Q: What does PET-OMat-S+D3(BJ) (machine-learned potential) give for N_S (site 2 of 4) in HfTiS2Se2 (space group P3m1) (site fraction 1/12)?
A: The substitution energy is 0.86 eV.

Q: What does HSE06 give for BaSc4Al5 (space group P4/mmm)?
A: The density of states within about 0.2 eV of the Fermi level is 0.413 states/eV per atom.

Q: What does GGA-PBEsol give for Sc_Ti in TiRhCu2 (space group I4/mmm) (site fraction 1/9)?
A: The density of states within about 0.4 eV of the Fermi level is 0.382 states/eV per atom.

Task: estimate the r²SCAN+rVV10 result for a neutral Ni vacancy (site 3 of 3) in PtNi5Al6 (space group P4/mmm) (48-atom cell).
Answer: density of states within about 0.4 eV of the Fermi level 0.401 states/eV per atom

Q: What does r²SCAN+SOC give for TiPt5(100) surface (space group Cmmm) (film thickness 5.8 Å)?
A: The density of states within about 0.2 eV of the Fermi level is 0.743 states/eV per atom.

Task: estimate the HSE06 result for the (110) surface of Pb5SnS6 (space group P2/m) (7.2 Å film).
Answer: ionization energy 5.41 eV

Task: estimate the r²SCAN+SOC result for Na2Pb2S3 (space group C2/m).
Answer: hole mass (harmonic mean over directions) 0.430 m_e

Q: What does GGA-PBEsol give for a (010)-oriented film of Ta3Al (film thickness ~10 Å, plane indexed on the ordered lattice, Si replacing the outermost Al atoms)?
A: The work function is 4.44 eV.

Task: estimate the r²SCAN result for the (100) surface of Rh2PtIn (space group I4/mmm) (8.0 Å film).
Answer: density of states within about 0.2 eV of the Fermi level 1.202 states/eV per atom

Task: estimate the r²SCAN result for neutral Ag_Al in ordered Ag3Ga0.5Al0.5 (space group P4/mmm) (32-atom supercell, elemental reference states).
Answer: formation energy 0.00 eV

Task: estimate the r²SCAN result for Sc_Ti in TiCu2 (space group Fd-3m) (site fraction 1/8).
Answer: density of states within about 0.4 eV of the Fermi level 0.828 states/eV per atom, spin polarisation near the Fermi level 19.70 %, net spin moment of the cell 14.13 μB and largest spin moment on one atom 1.452 μB

Q: What does PBEsol+SOC give for hexagonal Gd2O2S (space group P-3m1)?
A: The largest spin moment on one atom is 6.736 μB and the largest orbital moment on one atom, in size is 0.017 μB.
Experiment gives it an ordered moment of 6.78 μB (powder, for Gd, 1.8 K, magnetisation plateau above 12 T).

Task: estimate the GGA-PBEsol result for HgZn4S3Te2(11-20) surface (space group R3m) (film thickness 6.1 Å).
Answer: electron affinity 3.93 eV

Q: What does mBEEF give for N_O in Ag2NiO2 (space group R-3m) (with 7.14% nitrogen) (remark: doubtful)?
A: The spin polarisation near the Fermi level is 76.82 % and the net spin moment of the cell is 4.81 μB.

Q: What does HSE06 give for Ba3SrCa2Tc2O12 (space group P-4) (remark: doubtful: the run may have ended in a false, metastable or unconverged electronic or spin state)?
A: The theoretical band gap is 0.00 eV.

Task: estimate the LDA+U result for Cs4Fe2O5 (space group C2/c) (remark: not the ground state).
Answer: largest spin moment on one atom 4.059 μB

Task: estimate the LDA result for Ti3Nb2C4(001) surface (space group C2/m) (film thickness 19.6 Å).
Answer: density of states within about 0.2 eV of the Fermi level 0.495 states/eV per atom

Q: What does MGGAC give for the (010) surface of Na6CdGe2 (space group C2/m) (10.4 Å film)?
A: The electron affinity is 3.10 eV.

Task: estimate the r²SCAN result for half-Heusler MnRhSb(110) surface (film thickness 6.4 Å).
Answer: density of states within about 0.2 eV of the Fermi level 0.594 states/eV per atom and largest spin moment on one atom 4.287 μB

Q: What does r²SCAN give for the (110) surface of HfZrAg (space group P4/mmm) (6.8 Å film)?
A: The surface energy is 1.96 J/m².

Q: What does rVV10 give for neutral Mo_i in W3MoS2Se6 (space group P-6m2) (36 atoms per supercell) (remark: doubtful)?
A: The net spin moment of the cell is 0.292 μB and the largest spin moment on one atom is 0.076 μB.

Task: estimate the GGA-PBEsol result for Zn_Fe (site 2 of 3) in Fe5CoNi4 (space group P4/mmm) (with 20% zinc).
Answer: density of states within about 0.4 eV of the Fermi level 0.914 states/eV per atom, spin polarisation near the Fermi level -24.23 %, net spin moment of the cell 13.28 μB and largest spin moment on one atom 2.613 μB

Task: estimate the r²SCAN result for neutral Ga_i in Ba2GaSi3 (space group Fmmm) (24 atoms per supercell).
Answer: density of states within about 0.4 eV of the Fermi level 0.489 states/eV per atom

Task: estimate the r²SCAN+D3(BJ) result for a 2D sheet of HRhS2 (space group Pmn2_1) (3L).
Answer: cleavage energy 0.40 J/m²

Task: estimate the LDA result for TiMnS4 (space group P2/m).
Answer: magnetic moment 0.47 μB per atom

Task: estimate the SevenNet-0 (machine-learned potential) result for Pd_Ir in Mo3Ir (space group Pm-3n) (site fraction 1/8).
Answer: substitution energy 0.86 eV

Q: What does MVS give for AuSn4Sb2(100) surface (space group C2/m) (film thickness 11.9 Å)?
A: The work function is 4.16 eV.

Q: What does r²SCAN give for Ag_Pt in CaPtP (space group P-6m2) (with 12.5% silver)?
A: The density of states within about 0.4 eV of the Fermi level is 0.360 states/eV per atom.

Task: estimate the BLYP result for Pd_Ni in Ca3NiGa3 (space group P-1) (site fraction 1/4) (remark: doubtful: it includes the strain energy of another functional's geometry).
Answer: substitution energy -0.89 eV

Task: estimate the GGA-PBEsol result for the (010) surface of BaIn (space group Cmcm) (12.4 Å film) (remark: doubtful).
Answer: density of states within about 0.2 eV of the Fermi level 0.543 states/eV per atom

Task: estimate the r²SCAN result for Tl2Au4S3 (space group Pmmn).
Answer: lattice constant a 7.579 Å, lattice constant b 12.17 Å and lattice constant c 4.806 Å
Experimentally, it has a = 7.507, b = 11.918, c = 4.688 Å (diffraction, on the paper's own axes).

Q: What does r²SCAN+D3(BJ) give for As substituting for S (site 1 of 7) in TaMo3S7Te (space group P3m1) (1 in 28)?
A: The density of states within about 0.4 eV of the Fermi level is 0.222 states/eV per atom.